Computed values

[mBEEF] orthorhombic Nb3B4 [Immm], -2.4% (100) biaxial strain: mean atomic volume = 9.9 Å^3/atom [expt.: unstrained Nb3B4 (Immm): volume 10.97 Å³/atom (diffraction)]
[r2SCAN-L] Nb5Cr [Cmmm]: average DOS within approximately ±0.4 eV of the Fermi level = 1.292 states/eV per atom
[r2SCAN+rVV10] trigonal Ge3SSe5 [P3m1]: stiffness matrix element C33 = 30.89 GPa, stiffness matrix element C44 = 9.13 GPa, ν_VRH = 0.261
[r2SCAN] rhombohedral Cd2HfSnO6 [R3], +1.5% (0001) biaxial strain: static dielectric constant κ = 22.6
[r2SCAN+rVV10] Ni2SiO4 [Fd-3m]: enthalpy of formation = -2.01 eV/atom [expt.: formation enthalpy -1390 kJ/mol, or -2.058 eV/atom (powder, 298.15 K)]
[LDA] orthorhombic CGe3Si6 [Imm2]: lowest ω_opt(Γ) (< 0 if imaginary) = 81.73 cm^-1
[PBEsol] tetragonal RuRhAl2 [P4/mmm]: stiffness matrix element C13 = 142.2 GPa, stiffness matrix element C33 = 366.1 GPa, stiffness matrix element C44 = 128.6 GPa, ν_VRH = 0.263, polycrystalline longitudinal sound velocity = 6.840 km s⁻¹, polycrystalline transverse sound velocity = 3.882 km s⁻¹
[PET-OMat-S (machine-learned potential)] tetragonal Ba2HgP2 [I4/mmm]: lowest ω_opt(Γ) (< 0 if imaginary) = 39.77 cm^-1
[HSE06] trigonal ScGe2GaSe5 [P3m1] (remark: doubtful: it includes the strain energy of another functional's geometry): enthalpy of formation = -0.72 eV/atom
[PBEsol+D3(BJ)] Na4BrF3 [Pm-3m]: mean atomic volume = 16.1 Å^3/atom
[r2SCAN] tetragonal HfPdCuGe2 [I-4m2]: enthalpy of formation = -0.37 eV/atom
[r2SCAN] MgZn4Se5 [I-4]: static dielectric constant κ = 8.9
[PBEsol] orthorhombic CGeSi4 [Imm2]: average DOS within approximately ±0.2 eV of the Fermi level = 0.077 states/eV per atom, modulus of rigidity (Hill average) = 67.28 GPa, Young's modulus (Voigt–Reuss–Hill average) = 167.6 GPa, ν_VRH = 0.246, Vickers hardness (empirical model) = 10.16 GPa, polycrystalline longitudinal sound velocity = 7.808 km s⁻¹
[PBEsol] tetragonal TiRh2Al3 [P4/mmm], -0.75% (001) biaxial strain: mean atomic volume = 14.0 Å^3/atom
[r2SCAN] V5Zn [Cmmm]: average DOS within approximately ±0.4 eV of the Fermi level = 1.054 states/eV per atom
[PBEsol] tetragonal WZrTa2Ge2 [I4mm], in the unit cell of HfZrTa2Ge2: lowest ω_opt(Γ) (< 0 if imaginary) = 67.12 cm^-1